Calculations on (C2N2)(Cl2) (R-3m) with r2SCAN+D4 yield a calculated band gap of 3.42 eV. Calculations on trigonal RbLu2OF5 (P3m1) with HSE06 yield a calculated band gap of 7.07 eV. In experiments on HgIBr (alloy, Cmc21), the band gap is 2.7 eV (approximate absorption edge from UV-vis diffuse reflectance). Calculations on orthorhombic HgIBr (mercury(II) bromide iodide) (Cmc2_1) with HSE06 yield a calculated band gap of 2.94 eV. With HSE06, we obtain for tetragonal Tl4SnS3 (I4/mcm) a calculated band gap of 0.00 eV. With r²SCAN, we obtain for Mn2InSbTe (I4mm) a calculated band gap of 0.54 eV. In the lab, LiB3O5 (Pna21) shows a band gap of 7.75 eV (298 K, direct). Calculations on LBO (LiB3O5) (Pna21) with HSE06 yield a calculated band gap of 8.32 eV. With HSE06, we obtain for DyI3 (P-31m) (remark: 4f levels left out) a calculated band gap of 3.59 eV. With HSE06, we obtain for monoclinic BaSO3 (barium sulfite) (P2_1/m) a calculated band gap of 5.84 eV. With HSE06, we obtain for rhombohedral Cs2PbTa2O7 (R-3m) a calculated band gap of 4.75 eV. Calculations on Li2PuO3 (Cmmm) with r²SCAN yield a calculated band gap of 0.54 eV. Calculations on trigonal He2MoS2 (P3m1) with GW (G0W0 from r2SCAN) yield a calculated band gap of 2.42 eV. As measured, SnSe (orthorhombic distorted rocksalt) has a band gap of 0.9 eV. Calculations on orthorhombic SnSe (tin monoselenide) (Cmc2_1) with DD-r2SCANH with spin-orbit coupling yield a calculated band gap of 0.94 eV. With r2SCAN+rVV10, we obtain for cubic LuOCl (lutetium oxychloride) (P2_13) a calculated band gap of 5.81 eV. Calculations on orthorhombic Li12O5(O2) (Pmmm) with HSE06 yield a calculated band gap of 5.70 eV. With r2SCAN+rVV10, we obtain for tetragonal BAsO4 (boron arsenate) (I-42m) a calculated band gap of 3.79 eV. Calculations on LiDyTe2 (P2/m) with HSE06 (remark: 4f levels left out) yield a calculated band gap of 1.69 eV. With DD-r2SCANH with spin-orbit coupling, we obtain for rhombohedral YCl3 (yttrium chloride) (R-3) a calculated band gap of 8.11 eV. With r2SCAN+rVV10, we obtain for VOF2 (P4/nmm) a calculated band gap of 1.14 eV. Calculations on rhombohedral Pb3Ir2Te3 (R-3) with r2SCAN+rVV10 yield a calculated band gap of 0.00 eV. With HSE06, we obtain for cubic Rb2NaInF6 (Fm-3m) a calculated band gap of 7.78 eV. With GGA-PBE, we obtain for cubic Rh2CoGa (Fm-3m) a calculated band gap of 0.00 eV. Calculations on monoclinic Sr2BN2(N3) (P2/m) with r²SCAN yield a calculated band gap of 0.96 eV. With GGA-PBE, we obtain for Sc3RhC4 (C2/m) a calculated band gap of 0.00 eV. In experiments on CoB (Pnma), the band gap is 0 eV (a metal, no gap). With r²SCAN, we obtain for rhombohedral CoB (cobalt monoboride) (R-3m) a calculated band gap of 0.00 eV.